formula & space group & case & functional & remark & average volume per atom [Å³ per atom] & experiment \\
\hline
titanium niobium silicide TiNbSi$_4$ & F222 & biaxially strained by +0.5% in the (100) plane & DFT-PBEsol & - & 14 & - \\
ordered Mg$_{0.5}$Zn$_{0.5}$O & R-3m & - & DFT-PBEsol & - & 10 & - \\
ordered Ta$_{0.5}$Nb$_{0.5}$P & Pmma & - & DFT-PBE & - & 16 & - \\
tin lead silicide Sn$_2$PbSi & R3m & uniaxial strain ε = +2% along [0001] & DFT-r2SCAN & - & 33 & - \\
selenium (Se) & C2/m & - & PET-MAD-S 1.6 (machine-learned potential) & doubtful: it relaxed to a cell whose proportions differ from the given one's by over 8% & 23 & Se (P21/c): volume 29.81 Å³/atom (299 K, diffraction) \\
intermetallic VFe & Pm-3m & - & vdW-DF-cx & - & 12 & volume 12.32 Å³/atom (diffraction) \\
ordered Cd$_{0.25}$Hg$_{0.75}$Se & P-43m & biaxially strained by -0.5% in the (001) plane & DFT-r2SCAN & - & 29 & - \\
In6GaAs7 & R3m & +1% biaxial strain in the (0001) plane & PET-MAD-S 1.6 (machine-learned potential) & - & 28 & - \\
beta-trilithium phosphate & Pmn2$_1$ & biaxially strained by +1.5% in the (100) plane & PET-MAD-S 1.6 (machine-learned potential) & - & 10 & unstrained Li3PO4 (Pmn21): volume 9.72 Å³/atom (diffraction) \\
Sc2In & P63/mmc & - & DFT-PBE & - & 23 & - \\
wurtzite ZnS & P63mc & - & DFT (LDA) & - & 19 & volume 19.81 Å³/atom (diffraction) \\
ordered CdSe$_{0.5}$Te$_{0.5}$ & P3m1 & - & DFT-PBEsol & - & 31 & - \\